Computed values

compound  space group  case  method  remark  result  measured
TaWSe4  P-6m2  neutral W vacancy, 24-atom cell  rev-vdW-DF2  -  average outward relaxation of the first-neighbor shell around the defect 0.016 Å; greatest distance moved by any host atom 0.071 Å  -
Rb2K2OBr2  Imm2  -  PBEsol  doubtful: it includes the strain energy of another functional's geometry  ΔHf -1.5 eV per atom  -
wurtzite silicon carbide  -  (11-20) face, 6.2 Å film, hydrogen-capped  PBEsol  -  centre-to-centre vertical distance between the film's highest and lowest atoms other than hydrogen 4.585 Å; minimum pair distance r_min (H atoms omitted) 1.871 Å  -
CuBiSCl2  Cmcm  As_S, 1 in 6  PBE+D3  doubtful: it includes the strain energy of another functional's geometry  substitutional energy 1.7 eV  -
gold (Au)  -  (110) face, 11.4 Å film  EAM (force field)  -  surface energy γ 0.7 J/m2  Au (Fm-3m): mean surface energy = 1.41 J/m² (at melting point, in vacuum, zero creep)
MgCdZnTe3  P3m1  (11-20) face, 6.8 Å film  PBE  -  calculated band gap 1.8 eV  -
Li15Si4  I-43d  neutral V_Si, 38-atom cell  PBE  doubtful  density of states within about 0.4 eV of the Fermi energy 0.189 states/eV per atom  -
Nb2WMo2  R-3m  (0001) surface, 4.6 Å film  PBE  doubtful: it includes the strain energy of another functional's geometry  surface energy γ 3.1 J/m2  -
Th2Co3Au  P-6m2  -  r²SCAN  -  D_calc 11.53 g cm⁻³; mean nearest-neighbor separation 2.642 Å; lattice parameter a 4.199 Å; c 7.903 Å; average distance d_avg from Au to the 3 nearest atoms 2.424 Å; average distance d_avg from Co to the 3 nearest atoms 2.424 Å  -
Cs2PtCl3F3  Fmm2  neutral V_Cl (site 2 of 2), 36-atom cell  r²SCAN  -  average outward relaxation of the first-neighbor shell around the defect -0.077 Å; greatest distance moved by any host atom 0.188 Å  -
molybdenum (Mo)  -  (001) face, 9.4 Å film  r²SCAN  -  mean nearest-neighbor separation 2.639 Å; slab thickness between the outermost nuclei 7.560 Å; shortest interatomic distance 2.614 Å  -
ordered Si0.5Ge0.5  P1  -  PBEsol  -  lattice parameter a 3.938 Å; b lattice parameter 6.801 Å; c 6.803 Å  -
Zn5Se4Te  I-4m2  (100) surface, 4.1 Å film  LDA  -  ionization potential (IP) 5.6 eV  -
Ti2BC  P2_1/m  (100) face, 4.4 Å film  r2SCAN+rVV10  -  surface energy γ 2.0 J/m2  -
1T-platinum ditelluride  -  (11-20) face, 10.1 Å film  PBE  -  calculated band gap 0.0 eV  PtTe2 (layered 1T, P-3m1): band gap = 0.5 eV (monolayer, scanning tunneling spectroscopy)
fluorite-type cobalt disilicide  -  (111) face, 18.4 Å film  r²SCAN  -  E_vac − EF 5.2 eV  CoSi2 (Fm-3m): work function = 4.4 eV
In3P2As  I4/mmm  -  PET-MAD-S 1.6 (machine-learned potential)  -  stiffness matrix element C44 33.31 GPa; νH 0.260; vL (polycrystal) 4.532 km s⁻¹; transverse acoustic velocity vT in polycrystalline form 2.580 km s⁻¹; θD^el 307.2 K  -
ZrCoBi  F-43m  (110) surface, 4.3 Å film  PBEsol  -  mean nearest-neighbor separation 2.419 Å; slab thickness between the outermost nuclei 2.811 Å; shortest interatomic distance 2.277 Å  -
L10 AuAg  P4/mmm  (101) surface, 14.4 Å film  PW91  -  density of states within about 0.2 eV of the Fermi energy 0.299 states/eV per atom  -
Al3As2Bi  I-4m2  (100) face, 4.2 Å film  RPBE  -  electron affinity (EA) 3.2 eV  -
Co2FeAl  Fm-3m  (110) face, 8.0 Å film  PBEsol  -  mean nearest-neighbor separation 2.388 Å; slab thickness between the outermost nuclei 6.243 Å; shortest interatomic distance 2.362 Å  -
chromium(III) oxychloride (CrOCl)  Pmmn  -  rev-vdW-DF2  -  directionally averaged hole effective mass (harmonic mean) 0.837 m_e; largest atomic spin magnetic moment 2.831 μ_B  -
LaAu  Cmcm  (010) face, 5.7 Å film  PBEsol  -  E_vac − EF 2.7 eV  -
covellite copper(II) sulfide  P6_3/mmc  Br_S (4-fold site), 16.7% Br  r²SCAN  -  lattice parameter a 3.719 Å; c 18.56 Å; average of the 4 shortest interatomic distances from the doping site 2.759 Å; lattice volume change on a per-atom basis 10.53 %  -